DFT results

H4F5Cl in P21 by HSE -> calculated minimum direct energy gap 4.28 eV
alpha-titanium nitride iodide by r2SCAN+D4 -> calculated ΔE (lowest direct gap − fundamental gap, free-standing 1L) 0.00 eV, isolated-layer ionization energy IE (work function if metallic) 5.56 eV, vacuum level offset ΔE_vac between the two sides of an isolated layer 0.00 eV, calculated band gap shift of the free-standing single layer relative to the bulk 0.08 eV, isolated-layer net areal moment density m/A 0 μB per nm²
khatyrkite (copper dialuminide), compare: structure by PBEsol against the same structure -> ΔE (PBEsol) with respect to the trial's reported lower-lying structure 9 meV per atom
anticotunnite caesium selenide by an independent-particle absorption spectrum (r2SCAN+rVV10, shifted to HSE06's gap) -> E(α = 1 μm⁻¹) 3.28 eV, IPA optical dielectric constant 4.04, Abbe number (νd) 11.4, difference in optical absorption threshold between polarizations 0.18 eV, calculated optical absorption edge minus bandgap 0.37 eV
ZnAuNi in P4mm by r²SCAN -> formation enthalpy -0.14 eV atom⁻¹
FeLaBaO4 in I4mm by HSE -> calculated minimum direct energy gap 3.53 eV
strontium thorate in R3c by r²SCAN (remark: with a line 94% as strong at 196 cm⁻¹) -> position of the strongest Raman peak between 120 and 400 cm⁻¹ 355 1/cm
half-Heusler PtMnSb by GGA-PBE -> largest site-resolved magnetic moment 3.87 μB, magnetization 0.78 T, spin polarization ratio at the Fermi energy (absolute value) 63 %, lowest energy among non-FM spin configurations, referenced to FM 140 meV per magnetic atom [lab value: ordered moment 4.02 μB (for Mn, the spin part alone, by x-ray magnetic circular dichroism), saturation magnetisation 0.691 T (bulk value, approximate)]
Li2BaPb in Pmmn by r2SCAN with spin-orbit coupling -> signed inversion gap at the r2SCAN level (positive if normal, negative if inverted) 0.45 eV
boron monosulfide in I4/m by HSE -> calculated band gap 2.91 eV [lab value: BS (rhombohedral layered r-BS, R-3m): band gap 3.1 eV (powder, 300 K, UV-visible absorption spectroscopy)]
ZnGa2GeO6 in R3 by r²SCAN -> mean atomic volume 9.7 A^3/atom
Ir2ZnSe4 in Fd-3m by r2SCAN+rVV10 -> total (electronic + ionic) dielectric constant 13.5
Tl3SeCl in R3c by r2SCAN+rVV10 -> mean atomic volume 33.6 A^3/atom
NbK2O3Cl in Aem2 by r²SCAN -> r2SCAN-calculated ε_inf 3.63
CsNb3O6(SeO3)(TeO3) in P63 by r²SCAN -> ε_inf 4.14, wavenumber of the lowest optical phonon at the Γ point 39 1/cm, highest zone-centre phonon wavenumber with the longitudinal-optical (LO) correction 919 1/cm, mean polar phonon frequency 137 1/cm
mullite-type Ga4Bi2O9 by r²SCAN -> ρ 7.14 g/cm^3, E_compound − E_competing phases -21 meV per atom, cohesive energy (E_coh) 4.61 eV atom⁻¹
platinum cobaltate in R-3m by r²SCAN -> r2SCAN electron-phonon resistivity at 300 K in the lowest-resistivity direction 2.53 μΩ-cm, r2SCAN electrical resistivity anisotropy ratio (max/min) 1427.48, phonon-limited resistivity at 77 K from the Ziman formula (r2SCAN) 0.65 μΩ-cm, temperature coefficient of resistivity (TCR) due to electron-phonon scattering at 300 K, calculated with r2SCAN 0.36 % per K, Drude relaxation time at 300 K 55.8 fs, ħω_p (r²SCAN) 4.81 eV
lithium tetrafluoroberyllate in Ama2 by r2SCAN+rVV10 -> ρ 1.89 g/cm^3, E_compound − E_competing phases 51 meV per atom, cohesive energy (E_coh) 4.83 eV atom⁻¹
Zr2ScTe in I-4 by r²SCAN -> current spin polarization (I_maj − I_min)/(I_maj + I_min) 0.0 %, smallest unscreened plasma frequency for any polarisation direction 1.24 eV, intraband plasma frequency maximised over crystal directions 1.63 eV, resistivity–mean free path product 45.2 10⁻¹⁶ Ω m², ρλ along the best axis 33.3 10⁻¹⁶ Ω m², resistivity–mean free path product along the least favorable axis 54.9 10⁻¹⁶ Ω m²
RhLaSbO in P4/nmm by r²SCAN -> calculated band gap 0.00 eV
Cs4BeSb2 in R-3m by r2SCAN+rVV10 -> ρ 3.79 g/cm^3, E_compound − E_competing phases 4 meV per atom, cohesive energy (E_coh) 2.32 eV atom⁻¹
AlTaIr2 in I4/mmm by r²SCAN -> r2SCAN electron-phonon resistivity at 300 K in the lowest-resistivity direction 13.80 μΩ-cm, r2SCAN electrical resistivity anisotropy ratio (max/min) 3.15, phonon-limited resistivity at 77 K from the Ziman formula (r2SCAN) 4.95 μΩ-cm, temperature coefficient of resistivity (TCR) due to electron-phonon scattering at 300 K, calculated with r2SCAN 0.351 % per K, τ_Drude (300 K, r2SCAN) 13.6 fs, ħω_p (r²SCAN) 3.77 eV
AuTl4Te2I in I4/mcm by r²SCAN -> ρ 8.58 g/cm^3, E_compound − E_competing phases 144 meV per atom, cohesive energy (E_coh) 2.48 eV atom⁻¹, total density of states (TDOS) at EF 0.12 per eV per atom
Sb2TeS2 in P21/c by DD-r2SCANH with spin-orbit coupling -> energy by which the lowest direct gap exceeds the band gap with the DD-r2SCANH functional 0.10 eV
strontianite (strontium carbonate) in Pnma by at 0 K, the Pockels tensor -> largest linear electro-optic coefficient at constant strain 0.00 pm/V, maximum clamped n³r/ε (ε along the applied field) 0.00 pm/V, n³r^S in the optimum orientation 0.0 pm/V
antimony sulfochloride in Pnma by r2SCAN+rVV10 -> ρ 4.15 g/cm^3, E_compound − E_competing phases -12 meV per atom, cohesive energy (E_coh) 3.08 eV atom⁻¹
ZnBiF6 in R-3 by r2SCAN+rVV10 -> photon-energy span of the optically clear window above the lowest-lying plasmon mode 0.62 eV, hyperbolic bandwidth 0.15 eV, chroma √(a*² + b*²) 35, CIE L* 47, red–green coordinate a* 13, color coordinate b* 33
AlInSiO4 in Pna21 by r2SCANh -> calculated band gap 3.14 eV
LiCa2IO6 in P21/c, no spin by r²SCAN -> formation enthalpy -2.02 eV atom⁻¹
calcium sulphate in I41/amd by r²SCAN -> mean atomic volume 12.4 A^3/atom [lab value: CaSO4 (Cmcm): volume 12.63 Å³/atom (diffraction)]
Cd8Rb6O11 in C2/c, temperature: 300 by Boltzmann equation in PET-MAD, on a structure that the potential relaxed and DFT didn't -> average lattice thermal conductivity at 300 K from the Boltzmann transport equation with a machine-learned potential 0.84 W m⁻¹ K⁻¹, directionally averaged lattice thermal conductivity κL of the isotopically pure crystal at 300 K from the phonon BTE with an ML potential 0.84 W m⁻¹ K⁻¹, average phonon linewidth-to-frequency ratio at 300 K from the Boltzmann transport equation with a machine-learned interatomic potential 4.7 %, fractional contribution of the wave-like channel to κph at T = 300 K from the BTE using a machine-learning potential (MLP) 43 %, 4ph share of the total scattering rate of heat-carrying phonons at 300 K (phonon BTE with an ML potential) 11 %, MLIP-BTE mean free path Λ50 at 50% thermal conductivity accumulation at 300 K 5.0 nm
Sn3Te2Br2 in R-3m by r2SCAN+rVV10, averaged at 300 K -> average hole effective mass 0.42 m₀